Calculated properties

CrAu6In in P4/mmm (spins alternating (100) planes) was studied in DFT (PBEsol), where its magnetic moment equals 0.0 μ_B/atom.
Within WC, TiNiFe2Ir2Al2 in P-4m2, #115 (remark: not the ground state) is found to have a magnetic moment of 0.4 μ_B/atom.
In2Ti2Al3Sb7 in R3m, #160 was studied in hybrid DFT (HSE06), where its magnetic moment equals 0.1 μ_B/atom.
Within hybrid DFT (HSE06), MnIrO4 in P2/m, #10 (-2% (100) biaxial strain) (remark: doubtful) is found to have a magnetic moment of 0.3 μ_B/atom.
Within DFT (r2SCAN), AgNi3In in P-1 is found to have a magnetic moment of 0.2 μ_B/atom.
dicobalt boride (Co2B) in I4/mcm, #140 was studied in DFT (PBEsol), where its magnetic moment equals 0.6 μ_B/atom. When it is measured, the saturation moment per atom is 0.507 μB (Al2Cu type, bulk magnetic measurements).
Within DFT (r2SCAN), Cr2Fe3Co2 in Cm, #8 (remark: doubtful: it relaxed to a cell whose proportions differ from the given one's by over 8%) is found to have a magnetic moment of 1.5 μ_B/atom.
Within DFT (PBEsol), NbMo2CrN2 in P4mm, #99 is found to have a magnetic moment of 0.3 μ_B/atom.
Within DFT (PBEsol), FePb4S2Te3 in I4mm, #107 is found to have a magnetic moment of 0.4 μ_B/atom.
Within DFT (r2SCAN), UAsTe in P4/nmm, #129 (+4.5% biaxial strain in (001), no Poisson relaxation) is found to have a magnetic moment of 0.9 μ_B/atom. In the lab, unstrained UAsTe (I4/mmm) shows a saturation moment per atom of 0.43 μB (magnetization).
NiPt3 in P4/mmm, #123 was studied in WC (remark: not the ground state), where its magnetic moment equals 0.3 μ_B/atom.
Within DFT (PBEsol), TaFe in Pm-3m, #221 (tetrahedral spin order) is found to have a magnetic moment of 0.0 μ_B/atom.